Computed values

Zr2Pd3CoSi4 in C222, no. 21 by DFT (r2SCAN) → net spin moment 0.1 μ_B/atom
InFe4Ti in F-43m, no. 216, Fe_Ti (q = 0) defect, 24 atoms per supercell by DFT (r2SCAN) (remark: doubtful) → average outward relaxation of the first-neighbor shell around the defect -0.019 angstrom, maximum host-atom displacement 0.040 angstrom
Ca3Rh8In in R3m, Pd substituting for Rh (site 2 of 4), 1 in 32 by DFT (PBEsol) → DOS within ~0.4 eV of EF 1.018 states/eV per atom
Sn3Ti2S6Se4 in C2/m, no. 12, atomically thin sheet, 1L by vdW-DF-cx → DOS within ~0.2 eV of EF 0.172 states/eV per atom
Ga3InP3Sb (11-20) surface in P3m1, no. 156, 4.0 Å thick by hybrid DFT (HSE06) → E_vac − E_VBM 5.9 eV
AgCaF3 in R3c, no. 161 by DFT (PBEsol) → formation enthalpy -2.6 eV atom⁻¹
VNb2TaN4 in P-6m2, no. 187, Va_V (q = 0) defect, 32 atoms per supercell by optB86b-vdW → DOS within ~0.4 eV of EF 0.330 states/eV per atom, spin polarisation near the Fermi level 18.26 %, net spin magnetic moment per cell 1.417 Bohr magnetons, maximum site-projected spin moment 0.435 Bohr magnetons
ZnCd2SeTe2 in Cmc21, no. 36 by Stillinger-Weber (force field) → lowest optical phonon frequency at Γ (imaginary shown as negative) 60.89 1/cm
AlCuCa in I4/mmm, no. 139 by hybrid DFT (HSE06) (remark: doubtful: it includes the strain energy of another functional's geometry) → formation enthalpy -0.2 eV atom⁻¹
SnGeO4 in Cmmm, Al substituting for Sn, 25% Al by DFT (LDA) (remark: doubtful) → net spin magnetic moment per cell 0.173 Bohr magnetons, maximum site-projected spin moment 0.021 Bohr magnetons
Mg3Y3CuZnAl in P-6, La substituting for Y, 1 in 9 by PET-MAD-S 1.6 (machine-learned potential) → energy of substitution 0.0 eV
Sn4NiLa2 in Amm2, no. 38 by WC → calculated band gap Eg 0.0 eV
Cu2CaO2 in I41/amd, no. 141 by HSE06+BSE → BSE refractive index at 589 nm 2.667
monoclinic cesium tin trichloride (0 0 1) surface, 7.7 Å thick by DFT (PBEsol) → E_vac − E_VBM 5.7 eV [measured: CsSnCl3 (Pm-3m): ionisation energy = 6.44 eV (film, UPS aligned with DFT DOS)]
zinc-blende tin carbide, C_Sn (q = 0) defect, 32 atoms per supercell by DFT (PBEsol) → calculated widest gap in the density of states around EF 0.418 eV, calculated HOMO-LUMO energy gap ΔEHL 0.418 eV
PdIrLa2 (0 1 0) surface in P21/m, no. 11, 8.7 Å thick by N12 → workfunction 2.7 eV